Calculated properties

At the WC level, tungsten carbide (WC) in P63mc, hexagonal shows a formation energy of 0.46 eV/atom. In experiments on WC (P-6m2), the formation enthalpy is -40.1 kJ/mol, or -0.208 eV per atom (at 298 K, by combustion calorimetry).